r2SCAN+U gives a random solid solution of Ni₁.₅Fe₀.₅GeO₄ in Fd3̄m, cubic a volume of 10.2 Å³/atom.
r²SCAN gives InBF₄ in Pnma, orthorhombic a volume of 15.4 Å³/atom. Measurements on it find a volume of 16.09 Å³/atom (diffraction).
r²SCAN predicts that ReNiBa₂O₆ in Fm3̄m, cubic has a volume of 13.0 Å³/atom.
r²SCAN gives a random solid solution of Cr₀.₇₅Mn₀.₂₅Au₄ in I4/m, tetragonal a volume of 17.1 Å³/atom.
r²SCAN gives CaTi5O11 in Pnma a volume of 11.9 Å³/atom.
r2SCAN+rVV10 gives SnGaICl₄ in C2/m, monoclinic a volume of 33.9 Å³/atom.
r2SCAN+U predicts that a random solid solution of ZnV₁.₅Rh₀.₅O₄ in I4₁/a, tetragonal has a volume of 10.7 Å³/atom.
r2SCAN+U predicts that CoBa₂Ge₂O₇ in P4̄2₁m, tetragonal has a volume of 16.4 Å³/atom. Measurements on it find a volume of 16.32 Å³/atom (300 K, diffraction).
r²SCAN gives a random solid solution of La₀.₂₅Sr₀.₇₅Pd₂Ge₂ in I4/mmm, tetragonal a volume of 19.8 Å³/atom.
r²SCAN gives Lu2BiO2 in I4/mmm a volume of 19.0 Å³/atom.
r²SCAN predicts that a random solid solution of Nb₀.₂₅Hf₀.₇₅B₂ in P6/mmm, hexagonal has a volume of 9.7 Å³/atom.
r²SCAN predicts that a random solid solution of Sr₀.₇Ba₂.₃V₂O₈ in R3̄m, rhombohedral has a volume of 15.5 Å³/atom.
r²SCAN predicts that a random solid solution of Pd₃Si₀.₅P₀.₅ in Pnma, orthorhombic has a volume of 14.6 Å³/atom.
r2SCAN+U gives CrLaO₃ in R3̄c, rhombohedral a volume of 11.8 Å³/atom. Experimentally, it has a volume of 11.79 Å³/atom (diffraction).
r²SCAN predicts that Mg₃SeS₂ in Immm, orthorhombic has a volume of 18.6 Å³/atom.
r2SCAN+rVV10 predicts that a random solid solution of HfSe₁.₅S₁.₅ in P2₁/m, monoclinic has a volume of 22.2 Å³/atom.
r²SCAN gives ordered Ta₀.₂Nb₀.₈C in Immm, orthorhombic a volume of 11.2 Å³/atom.
r2SCAN+rVV10 predicts that CdPb₂I₆ in P3̄1m, trigonal has a volume of 40.6 Å³/atom.
r2SCAN+rVV10 predicts that a random alloy of Pb0.743Ge0.257Te in Fm-3m (remark: The cell didn't keep the structure that is given, since the atoms of one kind of site moved 0.10 Å together, so its values are those of a distorted form) has a volume of 32.7 Å³/atom.
r²SCAN gives a random solid solution of Lu₀.₅Ho₁.₅Ge₂O₇ in P4₁2₁2, tetragonal a volume of 12.8 Å³/atom.
r²SCAN predicts that a random solid solution of TiO₁.₈₇₅Se₀.₁₂₅ in Pbca, orthorhombic has a volume of 11.5 Å³/atom.
r²SCAN gives a random alloy of Zn0.633Pd0.367S in F-43m (remark: The cell didn't keep the structure that is given, since its atoms lie 0.35 Å (rms) from their sites and it was strained by 6%, so its values are those of a distorted form) a volume of 19.1 Å³/atom.
r2SCAN+rVV10 gives LaAsOSe₂ in P4/nmm, tetragonal a volume of 22.1 Å³/atom.
r2SCAN+U+rVV10 predicts that CoNi₂Cl₆ in C2/m, monoclinic has a volume of 20.2 Å³/atom.